Simulation summary

cubic TaFeCaPbO6 in No. 216 by LDA+U => theoretical band gap 1.30 eV
zinc blende iron mononitride in No. 216, (001) plane strained biaxially by +2.4% by PET-MAD-S 1.6 (machine-learned potential) (remark: without LO-TO splitting) => highest zone-center phonon frequency 646 cm-1
hessite (silver telluride), (010) plane strained biaxially by -4.5% by GGA-PBEsol => volume 21.1 Å³/atom; vs experiment: unstrained Ag2Te (P21/c): volume = 22.58 Å³/atom (295 K, diffraction)
ReMoS2Se2, 2D form, uniaxial strain of +4.5% in the sheet plane, transverse to the shortest primitive vector, no Poisson relaxation by WC => density of states within about 0.2 eV of the Fermi level 0.517 states/eV per atom
spinel iron chromite, +2% uniaxial strain parallel to [110] by GGA-PBEsol => largest spin moment on one atom 3.025 μB, energy relative to the unstrained cell 2.473 meV/atom, uniaxial stress, positive in tension 3.919 GPa
trigonal In3P2As in No. 156 by PBEsol+D3(BJ) => formation energy -0.15 eV/atom
orthorhombic Ti2S3O in No. 38, +1.6% uniaxial strain parallel to [010] by PET-OMat-S (machine-learned potential) => volume 17.2 Å³/atom
Na4RuPtSb4 in C2/m, +2.25% uniaxial strain along [010] by GGA-PBE => density of states within about 0.2 eV of the Fermi level 0.400 states/eV per atom, energy relative to the unstrained cell 1.680 meV/atom, uniaxial stress, positive in tension 0.980 GPa
trigonal GaIn3Te4 in No. 156, (0001) plane strained biaxially by -1% by HSE06@PBE => theoretical smallest direct gap 0.947 eV
zinc-blende GaN in F-43m, +1.5% uniaxial strain along [111] by GW (G₀W₀@LDA) => theoretical band gap 2.63 eV; vs experiment: unstrained GaN (zincblende, F-43m): band gap = 3.23 eV (direct, modulated photoreflectance)
orthorhombic Hf2Ba2O5S in No. 47, pressure: 12 GPa by GGA-PBE => volume 15.4 Å³/atom
trigonal Ti3WSSe7 in No. 156 by GFN1-xTB (tight binding) (remark: doubtful: it relaxed to a cell whose proportions differ from the given one's by over 8%; without LO-TO splitting) => highest zone-center phonon frequency 313 cm-1
orthorhombic ZnHgMgTe3 in No. 44, -1% uniaxial strain parallel to [010] by PBEsol+U => hole mass (harmonic mean over directions) 0.173 m_e
orthorhombic Cd2Zn2Se3Te in No. 25 by SevenNet-l3i5 (machine-learned potential) => lowest optical phonon at the zone centre (negative if imaginary) 38.55 cm⁻¹
tetragonal ZrHfGeSiSe8 in No. 82 by MACE-MPA-0 (machine-learned potential) => bulk modulus 61 GPa
tetragonal NbTiN2 in No. 123, +0.5% uniaxial strain parallel to [110] by rev-vdW-DF2 => volume 10.3 Å³/atom
orthorhombic Zr2Pb4Sb2O13 in No. 44, uniaxial ε_[100] = -3.6%, ε⊥ = 0 by r²SCAN => energy relative to the unstrained cell 17.11 meV/atom, uniaxial stress, positive in tension -10.45 GPa
klockmannite copper(II) selenide in No. 194, +0.8% uniaxial strain parallel to [0001] by GGA-PBEsol => volume 19.7 Å³/atom; vs experiment: unstrained CuSe (P63/mmc): volume = 19.31 Å³/atom (diffraction)
cubic AgLi in No. 221, at the lattice parameters of MgAg by GGA-PBEsol => mean distance to the nearest neighbour 2.843 Å, mean distance from the Li site to its 8 nearest neighbours 2.843 Å
Sr2TiMnO6 in P4/mmm, +1% uniaxial strain along [100] by PET-OMat-S (machine-learned potential) (remark: not the ground state) => energy relative to the unstrained cell 0.829 meV/atom, uniaxial stress, positive in tension 2.192 GPa
MoTiPdSe6, 2D form, isotropic in-plane strain of +1.2% by vdW-DF-cx (remark: doubtful) => work function 5.48 eV
BaSrRu2O6 in Imm2 by MACE-MPA-0 (machine-learned potential) => lowest optical phonon at the zone centre (negative if imaginary) -30.95 cm⁻¹
tetragonal PtRhW6 in No. 123 by MACE-MPA-0 (machine-learned potential) => shear modulus (Hill average) 70.90 GPa, Young's modulus (Hill average) 196.3 GPa, elastic constant C11 344.6 GPa, elastic constant C12 253.9 GPa, elastic constant C13 250.6 GPa, elastic constant C33 347.9 GPa
monoclinic AlAuO3 in No. 15 by WC => hole mass (harmonic mean over directions) 1.728 m_e
tetragonal NbTiSr2O6 in No. 123 by PET-OMat-S (machine-learned potential) => lowest optical phonon at the zone centre (negative if imaginary) 85.26 cm⁻¹
rock salt silver chloride in No. 225, (111) plane strained biaxially by +1.6% by r²SCAN => energy relative to the unstrained cell 0.795 meV/atom, mean in-plane stress, positive in tension 0.440 GPa
hexagonal yttrium scandate in No. 194, uniaxial ε_[1-100] = +1.6%, ε⊥ = 0 by GGA-PBE (remark: doubtful) => hole mass (harmonic mean over directions) 1.415 m_e
monoclinic MnPdTe2Se2 in No. 10 by GGA-PBEsol => mean distance from the Mn site to its 6 nearest neighbours 2.499 Å
rhombohedral Co3TaLi4O8 in No. 166 by PET-OMat-S (machine-learned potential) => volume 9.5 Å³/atom
Ca2SrTi3O9 in Amm2 by PET-MAD-S 1.6 (machine-learned potential) => volume 11.6 Å³/atom
orthorhombic CuAsF4 in No. 65, pressure: 12 GPa by GGA-PBEsol => net magnetic moment 0.04 μB/atom
rhombohedral gallium phosphide in No. 166 by PW91 => volume 21.3 Å³/atom; vs experiment: GaP (F-43m): volume = 20.24 Å³/atom (diffraction)